DFT results

ScSnSe2I [I-4m2] by MACE-MPA-0 (machine-learned potential) => lowest optical phonon at the zone centre (negative if imaginary) 32.62 cm⁻¹
In3Ga2AlSb6 [Cm] by LDA => volume 30.8 Å³/atom
Co3Ag [P-6m2] by PBEsol => volume 12.1 Å³/atom
GaAl2Sb2As [Imm2], +1% biaxial strain in the (001) plane by r²SCAN => calculated smallest direct gap 0.892 eV
TiMoCo4 [P-6m2], +3.6% shear strain between [0001] and [1-100] by PBE => mean distance to the nearest neighbour 2.429 Å, shortest distance from Mo to its first shell of neighbours 2.669 Å, longest distance from Mo to its first shell of neighbours 2.913 Å
L12 Ni3Fe [Pm-3m] by PW91 => energy of formation -0.09 eV/atom
CuV2S4 [Fd-3m] by PBEsol => lattice constant a 9.738 Å, density 4.225 g/cm³, mean distance to the nearest neighbour 2.254 Å, shortest distance from V to its first shell of neighbours 2.381 Å, longest distance from V to its first shell of neighbours 2.381 Å; vs lab value: a = 9.824 Å (spinel), density = 4.12 g/cm³ (spinel, X-ray density)
SnPbS4 [I-4] by PBE0@PBE => calculated band gap 2.38 eV
TiPBr, two-dimensional crystal, +1.5% uniaxial strain in its plane, at right angles to a shortest lattice vector by PBEsol => lattice constant a 3.492 Å, lattice constant b 4.886 Å, mean distance to the nearest neighbour 2.484 Å, height between the outermost atoms 5.475 Å, shortest distance from P to its first shell of neighbours 2.435 Å, longest distance from P to its first shell of neighbours 2.443 Å
TiBr2 (titanium(II) bromide), two-dimensional crystal by WC (remark: doubtful: the gap is so narrow that the bands may be inverted) => mean electron mass 1.15 m_e
IrPdNi2Si4 [Pm] by PBE => density of states within about 0.2 eV of the Fermi level 0.244 states/eV per atom
rock-salt NaF [Fm-3m] by PBEsol => calculated smallest direct gap 6.115 eV; vs lab value: optical gap = 10.6 eV (lowest absorption peak)
SnGeO2Se2 [Cmmm] by PBE => density of states within about 0.2 eV of the Fermi level 0.432 states/eV per atom
InGaSeTe [Fmmm], +1.5% biaxial strain in the (001) plane by PBE => calculated band gap 0.00 eV
WVSeTe3 [P3m1] by r2SCAN+rVV10 (remark: doubtful) => density of states within about 0.2 eV of the Fermi level 0.069 states/eV per atom, spin polarisation near the Fermi level -39.73 %
VMo2N3 [P-3m1] by PBE => volume 9.7 Å³/atom
BaNi2As2O8 [R-3], on the lattice of BaNi2P2O8 by PW91 => hole mass (harmonic mean over directions) 5.643 m_e, largest spin moment on one atom 1.517 μB; vs lab value: unstrained BaNi2As2O8 (R-3): ordered moment = 2 μB (for Ni, 4.2 K, neutron diffraction)
Cu2CoSnS4 [C2], on the lattice of Cu2CoSnSe4 by PBE => net moment 0.00 μB/atom
Ta2NbWMo2 [Cmm2], +0.5% biaxial strain in the (100) plane by r²SCAN => volume 16.8 Å³/atom
LiBiZr2O6 [P4/mmm] by SevenNet-0+D3(BJ) (machine-learned potential) => lowest optical phonon at the zone centre (negative if imaginary) -247.6 cm⁻¹
Hf4PtCd [C2/m] by PBEsol => calculated band gap 0.00 eV
Au2AgSn [P-6m2], +0.8% biaxial strain in the (0001) plane by r2SCAN+rVV10 => density of states within about 0.2 eV of the Fermi level 0.500 states/eV per atom, mean Fermi velocity 7.720 10⁵ m/s
Ta2O5 (ditantalum pentoxide) [Cmmm], -0.8% biaxial strain in the (001) plane by PET-OMAD-S (machine-learned potential) => volume 13.6 Å³/atom; vs lab value: unstrained Ta2O5 (Pmmm): volume = 12.73 Å³/atom (diffraction)
Mn2FeNi3 [Pmmm] by PBEsol => volume 10.6 Å³/atom